First-principles data

DFT-PBEsol gives wurtzite BP (space group P63mc) (uniaxial strain ∥ [0001]: +2%) a volume of 11.8 Å³ per atom. When unstrained BP (F-43m) is measured, the volume is 11.68 Å³/atom (diffraction).
DFT-PBEsol predicts that AlB5N6 (space group P31m) has a volume of 6.6 Å³ per atom.
PET-MAD-S 1.6 (machine-learned potential) gives B1 PbSe a volume of 29.6 Å³ per atom. Measurements on it find a volume of 28.45 Å³/atom (120 K, diffraction).
DFT-r2SCAN predicts that NbVCB (space group P3m1) has a volume of 10.5 Å³ per atom.